Benchmark for Ni2Ga3 (P-3m1)

Lattice constant c
- experiment: 4.9 Å (D5_13 type)
- calculated, GGA-PBEsol: 4.849 Å
- calculated, GGA-PBE: 4.92 Å

Volume
- experiment: 13.89 Å³/atom (diffraction)
- calculated, MACE-MPA-0 (machine-learned potential): 14.18 Å³/atom
- calculated, r2SCAN meta-GGA: 13.59 Å³/atom
- calculated, AM05: 13.47 Å³/atom
- calculated, SCAN: 13.37 Å³/atom
- calculated, vdW-DF2: 15.9 Å³/atom
- calculated, revPBE: 14.61 Å³/atom
- calculated, GGA-PBEsol: 13.5 Å³/atom
- calculated, GGA-PBE: 14.16 Å³/atom
- calculated, DFT-LDA: 13.14 Å³/atom
- calculated, r²SCAN+rVV10: 13.45 Å³/atom
- calculated, PET-OMat-S (machine-learned potential): 14.09 Å³/atom
- calculated, SevenNet-l3i5 (machine-learned potential): 14.1 Å³/atom
- calculated, PET-OMAD-S (machine-learned potential): 13.53 Å³/atom
- calculated, SevenNet-0 (machine-learned potential): 14.11 Å³/atom

Lattice constant a
- experiment: 4.06 Å (D5_13 type)
- experiment: 4.054 Å (β', trigonal or hexagonal)
- experiment: 4.05 Å (D5_13)
- calculated, GGA-PBEsol: 4.006 Å
- calculated, GGA-PBE: 4.076 Å